Calculated properties

1. Na6(SO4)2S (space group Fm-3m, No. 225): r2SCAN+rVV10 volume 14.1 Å³ per atom
2. NaOH (space group I41md): r2SCAN meta-GGA volume 9.4 Å³ per atom; vs observed: NaOH (P21/m): volume = 10.98 Å³/atom (diffraction)